PdPtSiGe in Pmc21 by MACE-MPA-0 (machine-learned potential) → atomic volume 15.8 Å3/atom
Na5Cl3Br2 in C2/m by PBEsol → formation energy -1.77 eV atom⁻¹
MoCo3 in Pm-3m by r2SCAN → mean density of states in a window of roughly ±0.2 eV centred on EF 0.498 states/eV per atom, mean Fermi speed 3.033 10⁵ m/s, spin polarization around the Fermi energy 0.61 %, largest atomic spin magnetic moment 0.503 Bohr magnetons
(11-20) In2NAs surface in P3m1, 5.8 Å thick film by PBE+D3(BJ) (remark: doubtful: it includes the strain energy of another functional's geometry) → γ_surf 0.60 J m⁻²
(10-11) InGaO3 surface in R-3, 8.6 Å thick film by PBEsol → mean nearest-neighbour distance 1.922 Å, slab thickness between the outermost nuclei 8.402 Å, separation of the closest pair of atoms 1.834 Å
Ni3Fe in I4/mmm by SevenNet-0 (machine-learned potential) → atomic volume 11.0 Å3/atom [experiment: Ni3Fe (Pm-3m): volume 11.14 Å³/atom (diffraction)]
Zr3C2 in R-3c, substitutional Hf on the Zr site, doped with 8.33% hafnium by PBEsol → unit cell dimension a 5.696 Å, lattice parameter c 16.04 Å, mean dopant–neighbour distance over the 4 closest atoms 2.288 Å, volume change per atom -0.381 %
HfZrCl8 in P2 by PET-OMat-S+D3(BJ) (machine-learned potential) → atomic volume 27.5 Å3/atom
Ta3Nb3CN5 in P4mm, substitutional Se on the N site (site 4 of 5), doped with 5% selenium by PBE → mean density of states in a window of roughly ±0.4 eV centred on EF 0.348 states/eV per atom
2H-carborundum, neutral vacant C site, 48-atom simulation cell, -0.75% equibiaxial strain parallel to (0001) by r2SCAN → average outward displacement of the defect's nearest neighbors -0.035 Å, largest displacement of a host atom 0.079 Å
MoWO6 in P4mm by WC (remark: doubtful: it includes the strain energy of another functional's geometry) → formation energy -2.05 eV atom⁻¹
Ga3TeSe2 in Cm, sheet, thickness of 2 layers by PET-MAD-S 1.6+D3(BJ) (machine-learned potential) → energy of cleavage 0.28 J m⁻²
V6PtSi in Pm-3 by PBE → computed HOMO-LUMO energy gap ΔEHL 0.000 eV
Li2IrIn in F-43m, neutral In antisite on the Li site (next to 4 Ir and 4 Li), 32-atom cell, μi = μi(pure element) by PBEsol → defect formation enthalpy ΔHf -0.55 eV
(11-20) In2NP surface in P3m1, 7.8 Å thick film by WC → EA 4.51 eV
SnPbSi4Ge6 in C222 by PBEsol → average distance from Pb to its 4 nearest neighbors 2.649 Å
B2 CaCd in Pm-3m by LDA → mean density of states in a window of roughly ±0.4 eV centred on EF 0.696 states/eV per atom
sodium sulfhydrate in P21/m, neutral native H interstitial, 36-atom simulation cell by LDA → total spin magnetic moment of the cell 0.999 Bohr magnetons, largest atomic spin magnetic moment 0.231 Bohr magnetons
(0001) corundum-type diindium trioxide surface in R-3c, 7.4 Å thick film by r2SCAN+rVV10 → computed smallest valence-to-conduction band gap at the same k-point 2.059 eV [experiment: bulk In2O3 (Ia-3): optical gap 3.7 eV (roughly, the onset of strong absorption, above a weak onset, at an unstated temperature)]
(0 1 0) FeCoB2 surface in Amm2, 7.2 Å thick film by PBE → mean density of states in a window of roughly ±0.2 eV centred on EF 0.890 states/eV per atom, spin polarization around the Fermi energy -49.25 %, largest atomic spin magnetic moment 2.102 Bohr magnetons
V5S4 in I4/m by PBEsol → formation energy -1.06 eV atom⁻¹
Al2NP in Cm, neutral vacant P site, -2.25% biaxial strain in the (10-10) plane of the ordered structure, 32-atom supercell by PBE → average outward displacement of the defect's nearest neighbors -0.233 Å, largest displacement of a host atom 0.388 Å
LiGaSSe in P3m1 by PBE → G_VRH 23.45 GPa, polycrystalline Young's modulus (Hill) 61.21 GPa, elastic constant C11 112.2 GPa, elastic constant C12 51.00 GPa, elastic constant C13 18.48 GPa, elastic constant C33 84.68 GPa
Sc4In3N7 in C2/m, neutral In vacancy (site 2 of 2), 28-atom cell, from the pure elements by PBE (remark: doubtful) → defect formation enthalpy ΔHf 4.27 eV
Mn4Cu in R-3m by PET-OMat-S (machine-learned potential) → atomic volume 11.0 Å3/atom
(0 0 1) HT-clinoenstatite magnesium metasilicate surface, 4.9 Å thick film by HSE06@PBE → computed smallest valence-to-conduction band gap at the same k-point 5.139 eV [experiment: bulk MgSiO3 (enstatite, Pbca): band gap 8.8 eV (300 K, normal-incidence specular reflectance)]
InGaAl2O6 in Cm by SevenNet-l3i5 (machine-learned potential) → Debye characteristic temperature from elastic data 557.2 K
MgCd3O4 in Pm-3m by LDA (remark: doubtful: it includes the strain energy of another functional's geometry) → excess enthalpy over a mechanical mixture of Fm-3m MgO and Fm-3m CdO 86.45 meV atom⁻¹
In3Ga2As5 in Imm2 by PBEsol → atomic volume 25.9 Å3/atom
stannite CuZn2GaS4, substitutional Al on the Ga site, on 1 of 4 sublattice sites by PBEsol → computed largest eigenvalue gap in the neighborhood of the Fermi level 1.383 eV, computed HOMO-LUMO energy gap ΔEHL 1.383 eV
GaAl3N4 in P-43m, substitutional O on the N site, on 1 of 16 sublattice sites by PBEsol → substitutional energy -0.59 eV
(1 1 0) gallium(III) antimonide surface, 8.8 Å thick film by PBE+D3(BJ) → computed Eg 0.51 eV [experiment: bulk GaSb (zincblende, F-43m): band gap 0.81 eV (4 K)]